| Formula | Space group | Case | Theory | Remark | Result | measured |
|---|---|---|---|---|---|---|
| hexagonal MnOsSn | P63/mmc | - | SevenNet-0 (machine-learned potential) | - | lowest optical phonon frequency at Γ (imaginary shown as negative) -79.66 cm-1 | - |
| 1T-NbTe2 | P-3m1 | -3% biaxial strain in the (0001) plane | DFT (LDA) | - | density of states N(E) averaged over approximately EF ± 0.2 eV 0.725 states/eV per atom; mean Fermi speed 4.488 10⁵ m/s | - |
| trigonal EuGe2 | P-3m1 | - | DFT-PBEsol | - | volume per atom 22.3 Å³/atom | - |
| orthorhombic Zr3N2O3 | Cmc21 | +1.5% biaxial strain in the (001) plane | DFT-PBEsol | - | lattice constant a 4.012 Å; cell length b 10.85 Å; lattice parameter c 10.61 Å; crystal density 5.033 g/cm³; average nearest-neighbor distance 2.087 Å; distance from zirconium to the closest atom in its first coordination shell 2.041 Å | - |
| wittichenite (Cu3BiS3) | - | -3.6% biaxial strain in the (100) plane, other dimensions held | DFT-PBE | - | average nearest-neighbor distance 2.296 Å; distance from sulfur to the closest atom in its first coordination shell 2.238 Å; maximum distance from S to its first-shell neighbors 2.620 Å | - |
| Ba2HgCoO4 | P4/mmm | - | optB88-vdW | - | density of states N(E) averaged over approximately EF ± 0.2 eV 0.363 states/eV per atom; spin polarisation near the Fermi level -54.65 %; maximum spin magnetic moment on a single atom 1.527 μB | - |
| orthorhombic SnO | Pmn21 | - | GW (G₀W₀@PBE) | - | calculated E_gap 2.19 eV | SnO (P4/nmm): band gap = 0.7 eV |
| wurtzite CdTe | P63mc | -0.5% uniaxial strain along [1-100] | DFT (LDA) | - | electron band mass 0.06 m_e | unstrained CdTe (zincblende, F-43m): electron mass = 0.1 m_e |
| cubic HfNiGe | F-43m | -2% biaxial strain in the (001) plane | DFT-PBE | - | volume per atom 16.4 Å³/atom | - |
| CdCuS2 | P3m1 | - | DFT-PBEsol | - | crystal density 4.877 g/cm³; average nearest-neighbor distance 2.315 Å; lattice constant a 3.805 Å; lattice parameter c 6.520 Å; mean bond length between the Cu site and its 4 nearest neighbours 2.276 Å | - |
| cristobalite-type BPO4 | - | +2.25% biaxial strain in the (001) plane | GW (G₀W₀@PBE) | - | calculated min. direct gap 10.62 eV | - |
| orthorhombic Cd3Hg3Zn2Se8 | Cmm2 | +0.8% biaxial strain in the (001) plane | PET-OMat-S (machine-learned potential) | - | volume per atom 28.7 Å³/atom | - |
| monoclinic Mg2SnGeN4 | Pc | +2% uniaxial strain along [001] | DFT-PBE | - | calculated min. direct gap 1.940 eV | - |
| hexagonal YNi4Al | P-6m2 | - | DFT-PBE | - | density of states N(E) averaged over approximately EF ± 0.2 eV 0.693 states/eV per atom | - |
| monoclinic GeSiN2O | Cm | -0.5% biaxial strain in the (001) plane | DFT-PBE | - | elastic strain energy 0.566 meV per atom; average in-plane stress (σxx + σyy)/2 (tensile > 0) -1.338 GPa | - |
| MoS2 | - | sheet | revPBE+SOC | - | formation energy -0.83 eV/atom | - |
| trigonal SnSi5C6 | P3m1 | - | GFN1-xTB (tight binding) | - | lowest optical phonon frequency at Γ (imaginary shown as negative) 81.20 cm-1 | - |
| orthorhombic TeMoO6 | Pmm2 | at 3 GPa | DFT (LDA) | - | calculated E_gap 0.00 eV | - |
| rhombohedral BaNb2Ta2O11 | R-3m | - | PET-OMat-S+D3(BJ) (machine-learned potential) | - | volume per atom 17.1 Å³/atom | - |
| Ge2Sb2SeTe4 | Cm | - | DFT-PBEsol | - | lattice constant a 13.15 Å; cell length b 5.937 Å; lattice parameter c 9.347 Å; crystal density 6.246 g/cm³; average nearest-neighbor distance 2.795 Å; conventional unit-cell parameter β 134.5 degrees | - |
| rhombohedral AuAlSe2 | R3m | - | PET-OMat-S (machine-learned potential) | - | lowest optical phonon frequency at Γ (imaginary shown as negative) 41.57 cm-1 | - |
| Hf2ZrS3Se3 | - | sheet | DFT-PBEsol | - | EA 5.16 eV | - |
| rhombohedral CdHgS2 | R3m | - | PET-OMat-S (machine-learned potential) | - | volume per atom 26.5 Å³/atom | - |
| hexagonal InSb | P63/mmc | - | SCAN | - | D(EF) 0.505 states/eV per atom; mean Fermi speed 8.910 10⁵ m/s | - |
| cubic NaLi2 | Fd-3m | at 2.5 GPa | PET-OMat-S (machine-learned potential) | - | volume per atom 22.2 Å³/atom | - |
| trigonal MgZn2O3 | P3m1 | - | GW (G₀W₀@PBE) | - | calculated E_gap 2.50 eV | MgZn2O3 (alloy, P63mc): band gap = 3.99 eV (film, optical transmission) |
| tetragonal Sr2TiSnO6 | P4/mmm | - | vdW-DF-C09 | doubtful: it includes the strain energy of another functional's geometry | formation energy -2.96 eV/atom | - |
| monoclinic RuNiSi2 | P21 | +1.6% biaxial strain in the (100) plane, other dimensions held | DFT (LDA) | - | lowest optical phonon frequency at Γ (imaginary shown as negative) 128.1 cm-1 | - |
| orthorhombic HfSnO4 | Cmmm | +3% biaxial strain in the (001) plane | DFT-PBE | without LO-TO splitting | maximum zone-center phonon frequency (no LO-TO splitting) 688 cm-1 | - |
| tetragonal Hf2Ti2MoN5 | I4mm | - | DFT-PBEsol | - | crystal density 9.932 g/cm³; average nearest-neighbor distance 2.136 Å; lattice constant a 3.074 Å; lattice parameter c 21.89 Å; mean bond length between the Mo site and its 6 nearest neighbours 2.185 Å | - |
| monoclinic KH2PO3Te | Cm | +2.4% uniaxial strain along [010] | SCAN | - | electron band mass 0.64 m_e | - |
| RbLaRu2O6 | P4/mmm | - | MACE-MPA-0 (machine-learned potential) | - | B0 172 GPa | - |